Calculated properties

Within PET-OMat-S+D3(BJ) (machine-learned potential), NbFeSb in F-43m is found to have a V/N of 17.1 Å³ per atom.
Within PW91, cubic Na2S is found to have a V/N of 23.5 Å³ per atom. Experimentally, it has a volume of 23.39 Å³/atom (diffraction).
Within DFT-LDA, GaAl2BN4 in No. 121 (under biaxial strain of +0.8% in the (100) plane) is found to have a CBM effective mass of 0.38 m₀.
CdZnS2 in P-4m2 (+2.4% biaxial strain in the (001) plane, other dimensions held) was studied in Stillinger-Weber (force field), where its min. optical phonon freq. at Γ (imag. as negative) equals 124.4 cm^-1.
NbC in P-6m2 was studied in DFT (PBEsol), where its V/N equals 11.3 Å³ per atom. In the lab, NbC (Fm-3m) shows a volume of 11.16 Å³/atom (diffraction).
Within DFT (r2SCAN), cubic Laves phase ScAl2 is found to have a V/N of 18.0 Å³ per atom.
Within PET-OMat-S (machine-learned potential), KLiTe in No. 129 (under 1 GPa) is found to have a lattice thermal conductivity at 300 K, averaged over x, y and z of 2.649 W/m-K, a 300 K lattice thermal conductivity (LTC) transverse to the c axis of 3.172 W/m-K, a c-axis κ_lat at 300 K of 1.604 W/m-K and a direction-averaged lattice contribution to the thermal conductivity at 300 K with every element isotopically pure of 2.759 W/m-K.
Within DFT (PBE), L11 PtCu in No. 166 (under 15 GPa) (remark: doubtful) is found to have a density of electronic states g(E) within roughly 0.2 eV on either side of the Fermi level of 0.387 states/eV per atom.